Computed values

IrTaSi₂(100) surface (Pmn2₁, No. 31), thickness t = 10.3 Å | PBE | theoretical band-gap energy: 0.00 eV
IrSnO4 (Cmmm), (100) surface, 10.0 Å film | PBE | theoretical band-gap energy: 0.00 eV
BiSbTe3 (C2/m) | HSE06@PBE | theoretical band-gap energy: 0.55 eV
half-Heusler IrTiSb (F4̄3m, No. 216) | HSE06 | theoretical band-gap energy: 1.73 eV; vs lab value: optical gap = 2.4 eV (diffuse reflectance)
BiSb₃S₃Te₃ (Cm, No. 8), sheet, layer count 1 | LDA | theoretical band-gap energy: 0.85 eV
WMoBa₂O₈ (I4̄, No. 82) | PBEsol | theoretical band-gap energy: 4.15 eV
indium(II) telluride (InTe) (I4/mcm, No. 140), (101) surface, thickness t = 10.7 Å | HSE03 | theoretical band-gap energy: 0.00 eV; vs lab value: bulk InTe (tetragonal TlSe-type, I4/mcm): band gap = 0.4 eV (77 K, scanning tunnelling spectroscopy)
layered hexagonal aluminium nitride(101̄0) surface, thickness t = 14.3 Å | PBE0@PBE | theoretical band-gap energy: 3.76 eV; vs lab value: bulk AlN (phase not stated): band gap = 6.28 eV (5 K, direct, optical absorption)
SnSiO₄ (P2₁2₁2, No. 18) | LDA | theoretical band-gap energy: 2.54 eV
LaYSi₂O₇ (C2, No. 5) | HSE06 | theoretical band-gap energy: 6.52 eV
α-PbO2-type germanium(IV) oxide | PBE0@PBE | theoretical band-gap energy: 3.87 eV; vs lab value: GeO2 (rutile, P42/mnm): band gap = 4.68 eV (10 K, optical absorption)
wurtzite mercury(II) sulfide(112̄0) surface, thickness t = 6.2 Å | HSE06 (remark: doubtful: the cells may differ in a second way, such as a distortion that only some of them made, so their differences needn't come from the stated change) | theoretical band-gap energy: 3.25 eV; vs lab value: bulk HgS (red HgS, P3121): band gap = 2.1 eV
AgSrSF(100) surface (P4/nmm, No. 129), thickness t = 8.1 Å | PBEsol | theoretical band-gap energy: 0.95 eV
SnZrGeSi₃N₈ (R3m, No. 160) | PBEsol+SOC | theoretical band-gap energy: 0.99 eV
Al₂GaSb₃, (11-20) film, approx. thickness: 9 Å, orientation: {110} (parent cubic basis) | PBE | theoretical band-gap energy: 0.67 eV
CsCl-type ScMg(110) surface, thickness t = 12.6 Å | PBEsol | theoretical band-gap energy: 0.00 eV
Sn₃SiO₈ (P2/m, No. 10) | HSE06@PBE | theoretical band-gap energy: 2.89 eV
In₆Au₃Cu₂Co (P2/m, No. 10) | WC | theoretical band-gap energy: 0.00 eV
caesium hexafluoroplatinate(IV) (Cs₂PtF₆) (Fm3̄m, No. 225) | HSEsol | theoretical band-gap energy: 4.94 eV
SnGeSe₄ (C2/m, No. 12) | PBE | theoretical band-gap energy: 0.00 eV
GaTa₃Be (Cmmm, No. 65) | PBE | theoretical band-gap energy: 0.00 eV
Li₂ClI (R3̄m, No. 166) | HSE06 | theoretical band-gap energy: 4.41 eV
SnO2 (I4/m), (100) surface, 10.7 Å film | PBEsol+D3(BJ) | theoretical band-gap energy: 0.81 eV; vs lab value: SnO2 (P42/mnm): band gap = 3.5 eV (n-type electrode)
rutile-type silicon(IV) oxide(110) surface, thickness t = 15.0 Å | PBE | theoretical band-gap energy: 3.73 eV; vs lab value: bulk SiO2 (P42/mnm): optical gap = 8.75 eV (single crystal, 290 K, optical absorption threshold)